Simulation summary

When CaCr2Se4 [P2/m, #10] is calculated with HSE06 hybrid DFT, the high-frequency dielectric constant is 7.98, the RI is 2.83, the birefringence is 0.590, the R (below Eg) is 0.228 and the electronic dipole polarizability is 26.8 Å³ per formula unit.
When Gd3Bi5O12 [I-43m, #217] is calculated with r²SCAN and HSE06, the high-frequency dielectric constant is 4.64, the ionic contribution to the dielectric constant is 13.7, the RI is 2.15, the birefringence is 0.000, the R (below Eg) is 0.134 and the electronic dipole polarizability is 44.4 Å³ per formula unit.
When Ba6Te5Se [C2/m, #12] is calculated with HSE06 hybrid DFT, the high-frequency dielectric constant is 5.20, the RI is 2.28, the birefringence is 0.001, the R (below Eg) is 0.152 and the electronic dipole polarizability is 70.1 Å³ per formula unit.
When ZnVF6 [P-1, #2] is calculated with r²SCAN+U and HSE06, the high-frequency dielectric constant is 2.52, the ionic contribution to the dielectric constant is 5.75, the RI is 1.59, the birefringence is 0.025, the R (below Eg) is 0.051 and the electronic dipole polarizability is 7.89 Å³ per formula unit.
When SrRhRuO6 [P312] is calculated with PBEsol+U, the high-frequency dielectric constant is 18.6, the ionic contribution to the dielectric constant is 8.31, the RI is 4.32, the birefringence is 2.745, the R (below Eg) is 0.389 and the electronic dipole polarizability is 24.8 Å³ per formula unit.
We ran HSE06 hybrid DFT on Pr2O2Se [P-3m1] and found that its high-frequency dielectric constant is 4.97, its RI is 2.23, its birefringence is 0.012, its R (below Eg) is 0.145 and its electronic dipole polarizability is 13.7 Å³ per formula unit.
We ran r²SCAN and r²SCAN+rVV10 on KPt2Se3 [R-3m, #166] and found that its high-frequency dielectric constant is 9.10, its ionic contribution to the dielectric constant is 2.03, its RI is 3.02, its birefringence is 1.183, its R (below Eg) is 0.252 and its electronic dipole polarizability is 26.0 Å³ per formula unit.
We ran HSE06 hybrid DFT on Ge2WF8 [P-1, #2] and found that its high-frequency dielectric constant is 2.69, its RI is 1.64, its birefringence is 0.116, its R (below Eg) is 0.059 and its electronic dipole polarizability is 14.0 Å³ per formula unit.
We ran r²SCAN and r²SCAN+rVV10 on pyrargyrite silver thioantimonite [R3c, #161] and found that its high-frequency dielectric constant is 8.53, its RI is 2.92, its birefringence is 0.162, its R (below Eg) is 0.240, its electronic dipole polarizability is 26.2 Å³ per formula unit and its frequency of the highest polar LO mode is 328 cm⁻¹. When Ag3SbS3 (R3c) is measured, the refractive index is 3.1 (pyrargyrite, at 589 nm) and the size of the birefringence is 0.203 (pyrargyrite, at 589 nm).
We ran HSE06 hybrid DFT on K2NaMnO4 [Fddd] and found that its high-frequency dielectric constant is 2.79, its RI is 1.67, its birefringence is 0.025, its R (below Eg) is 0.063 and its electronic dipole polarizability is 11.1 Å³ per formula unit.
We ran r2SCAN meta-GGA on LaInOSe2 [Aem2, #39] (remark: has imaginary modes) and found that its high-frequency dielectric constant is 7.31, its RI is 2.70, its birefringence is 0.071, its R (below Eg) is 0.212, its electronic dipole polarizability is 18.8 Å³ per formula unit and its frequency of the highest polar LO mode is 516 cm⁻¹.
When BaSr2MnSe4 [Cmcm] is calculated with r²SCAN+rVV10 and HSE06 (remark: has imaginary modes), the high-frequency dielectric constant is 4.98, the RI is 2.23, the birefringence is 0.026, the R (below Eg) is 0.145, the electronic dipole polarizability is 32.6 Å³ per formula unit and the frequency of the highest polar LO mode is 253 cm⁻¹.
When melilite-type Ba2MgGe2O7 is calculated with HSE06 hybrid DFT, the high-frequency dielectric constant is 2.87, the RI is 1.69, the birefringence is 0.038, the R (below Eg) is 0.066 and the electronic dipole polarizability is 17.9 Å³ per formula unit.
We ran HSE06 hybrid DFT on half-Heusler NbCoGe and found that its high-frequency dielectric constant is 19.1, its RI is 4.37, its birefringence is 0.000, its R (below Eg) is 0.394 and its electronic dipole polarizability is 9.34 Å³ per formula unit.
We ran r²SCAN and r²SCAN+rVV10 on TlIn5S6 [P2_1/m, #11] and found that its high-frequency dielectric constant is 7.59, its ionic contribution to the dielectric constant is 12.6, its RI is 2.75, its birefringence is 0.103, its R (below Eg) is 0.218 and its electronic dipole polarizability is 49.3 Å³ per formula unit.
We ran HSE06 hybrid DFT on Ba2AgSb [Fm-3m] and found that its high-frequency dielectric constant is 21.2, its RI is 4.60, its birefringence is 0.000, its R (below Eg) is 0.413 and its electronic dipole polarizability is 29.3 Å³ per formula unit.
We ran r²SCAN+U and HSE06 on FeIn(BO3)2 [R-3, #148] and found that its high-frequency dielectric constant is 3.78, its ionic contribution to the dielectric constant is 7.11, its RI is 1.94, its birefringence is 0.109, its R (below Eg) is 0.103 and its electronic dipole polarizability is 11.2 Å³ per formula unit.
We ran r²SCAN+U and HSE06 on cerium oxychloride [P4/nmm, #129] and found that its high-frequency dielectric constant is 3.98, its ionic contribution to the dielectric constant is 11.6, its RI is 1.99, its birefringence is 0.059, its R (below Eg) is 0.110 and its electronic dipole polarizability is 6.82 Å³ per formula unit.
When AuInS [P2_1/c, #14] is calculated with HSE06 hybrid DFT, the high-frequency dielectric constant is 11.5, the RI is 3.40, the birefringence is 1.100, the R (below Eg) is 0.297 and the electronic dipole polarizability is 12.9 Å³ per formula unit.
When Sr3TbRhO6 [R-3c] is calculated with r2SCAN meta-GGA, the high-frequency dielectric constant is 4.46, the ionic contribution to the dielectric constant is 9.02, the RI is 2.11, the birefringence is 0.195, the R (below Eg) is 0.128 and the electronic dipole polarizability is 20.1 Å³ per formula unit.
We ran HSE06 hybrid DFT on Tl3InF6 [Fm-3m, #225] and found that its high-frequency dielectric constant is 2.93, its RI is 1.71, its birefringence is 0.000, its R (below Eg) is 0.069 and its electronic dipole polarizability is 18.8 Å³ per formula unit. Experimentally, it has a refractive index of 1.746 (cubic, single crystal, at 589 nm).
When vanadium(III) bromide [P-1, #2] is calculated with HSE06 hybrid DFT, the high-frequency dielectric constant is 4.32, the RI is 2.08, the birefringence is 0.263, the R (below Eg) is 0.123 and the electronic dipole polarizability is 13.8 Å³ per formula unit.
We ran HSE06 hybrid DFT on calcium fluoride [Pnma, #62] and found that its high-frequency dielectric constant is 2.25, its RI is 1.50, its birefringence is 0.003, its R (below Eg) is 0.040 and its electronic dipole polarizability is 2.58 Å³ per formula unit. As measured, CaF2 (Fm-3m) has an electronic permittivity of 2.06, a refractive index of 1.44 (single crystal, at 430 nm) and a size of the birefringence of 0.0025 (evaporated film, from columnar microstructure, optic axis normal to film).
When titanium tribromide [P-1, #2] is calculated with r²SCAN+U+rVV10 and HSE06, the high-frequency dielectric constant is 4.06, the ionic contribution to the dielectric constant is 2.70, the RI is 2.01, the birefringence is 0.239, the R (below Eg) is 0.113 and the electronic dipole polarizability is 13.8 Å³ per formula unit.
When SrMoO4 [Cmcm] is calculated with HSE06 hybrid DFT, the high-frequency dielectric constant is 2.98, the RI is 1.73, the birefringence is 0.074, the R (below Eg) is 0.071 and the electronic dipole polarizability is 9.44 Å³ per formula unit. In the lab, SrMoO4 (scheelite, I41/a) shows a refractive index of 1.94 (single crystal).
When RbCoF3 [Pm-3m] is calculated with HSE06 hybrid DFT, the high-frequency dielectric constant is 2.37, the RI is 1.54, the birefringence is 0.000, the R (below Eg) is 0.045 and the electronic dipole polarizability is 5.24 Å³ per formula unit. In experiments on it, the electronic permittivity is 2.18 (infrared reflectivity fit) and the refractive index is 1.504 (powder, at 589 nm, grain immersion).
We ran r2SCAN meta-GGA on behoite (beryllium hydroxide) and found that its high-frequency dielectric constant is 2.41, its ionic contribution to the dielectric constant is 2.20, its RI is 1.55, its birefringence is 0.011, its R (below Eg) is 0.047 and its electronic dipole polarizability is 2.77 Å³ per formula unit. When it is measured, the refractive index is 1.544 (behoite (β), mean or single listed index).
We ran HSE06 hybrid DFT on SrZnO2 [P3121] and found that its high-frequency dielectric constant is 3.39, its RI is 1.84, its birefringence is 0.004, its R (below Eg) is 0.087 and its electronic dipole polarizability is 6.42 Å³ per formula unit.
When MgCrSF5 [P-1, #2] is calculated with r²SCAN+U and HSE06, the high-frequency dielectric constant is 2.96, the RI is 1.72, the birefringence is 0.425, the R (below Eg) is 0.070, the electronic dipole polarizability is 10.3 Å³ per formula unit and the frequency of the highest polar LO mode is 650 cm⁻¹.
When strontium metavanadate [P-31m, #162] is calculated with r2SCAN meta-GGA (remark: has imaginary modes), the high-frequency dielectric constant is 5.78, the RI is 2.40, the birefringence is 0.725, the R (below Eg) is 0.170, the electronic dipole polarizability is 16.7 Å³ per formula unit and the frequency of the highest polar LO mode is 740 cm⁻¹.
We ran r²SCAN and HSE06 on AgScF5 [Immm] (remark: has imaginary modes) and found that its high-frequency dielectric constant is 2.47, its RI is 1.57, its birefringence is 0.151, its R (below Eg) is 0.050, its electronic dipole polarizability is 8.41 Å³ per formula unit and its frequency of the highest polar LO mode is 685 cm⁻¹.
When GaAl4Sb5 [Imm2, #44] is calculated with r²SCAN and r²SCAN+rVV10, the high-frequency dielectric constant is 10.9, the ionic contribution to the dielectric constant is 1.29, the RI is 3.31, the birefringence is 0.012, the R (below Eg) is 0.287 and the electronic dipole polarizability is 53.3 Å³ per formula unit.